First-principles data

Calculations on rhombohedral CoLa2SrBaTe2O12 (R3) with r2SCAN50 yield a total magnetic moment per atom of 0.16 μB/atom. With HSEsol, we obtain for Gd2Au2In (P4/mbm) a N(E) within ~0.2 eV of E_F of 0.405 states/eV per atom, a spin polarisation near the Fermi level of -13.73 % and a maximum site-projected spin moment of 7.199 μ_B. With PBEsol, we obtain for tetragonal SnNiPt5Si2 (I-4m2) a volume of 16.0 Å3/atom. Calculations on orthorhombic GaCo6Fe5 (Cmmm) with PBEsol yield a N(E) within ~0.4 eV of E_F of 0.767 states/eV per atom, a spin polarisation near the Fermi level of -57.56 %, a G_Hill of 100.4 GPa, a VRH-averaged elastic modulus E of 260.1 GPa, a maximum site-projected spin moment of 2.778 μ_B and a Poisson's ratio (Hill) of 0.296. With HSE06, we obtain for CdSnO3 (R-3) (at 10 GPa) a CBM effective mass of 0.23 m₀. Calculations on Fe5CoAl2 (Pbam) with LDA (VWN) yield a total magnetic moment per atom of 1.56 μB/atom. Experimentally, unstrained CuInTe2 (I-42d) has a band gap of 1.06 eV. Calculations on CuInTe2 (Pmn21) (+1.5% biaxial strain in the (001) plane) with HSE06 yield a calculated bandgap energy of 0.42 eV. Calculations on CaPS3 (R-3) (+3% uniaxial strain along [1-100]) with r2SCAN+D3(BJ) yield a strain energy of 3.920 meV per atom and a stress along the uniaxial loading direction (positive for tension) of 1.837 GPa. Calculations on tetragonal PbHgS2 (P-4m2) with HSE06 yield a calculated minimum vertical band gap of 1.645 eV. Calculations on monoclinic CoRuMo (P21/m) with PBEsol yield a ρ_calc of 11.01 g/cc, an average nearest-neighbor distance of 2.554 angstrom, an a of 4.582 angstrom, a b-axis length of 4.185 angstrom, a c of 4.625 angstrom and an angle between the a and c axes of the conventional cell of 119.4 °. With PBEsol, we obtain for orthorhombic Cu4CdCaO6 (Pmm2) (-0.5% equibiaxial strain in (001)) a volume of 11.9 Å3/atom. With BEEF-vdW, we obtain for triclinic PdNiPt2Zr4 (P1) (P1 configuration, 67% heteroatomic pairs) a N(E) within ~0.4 eV of E_F of 0.853 states/eV per atom.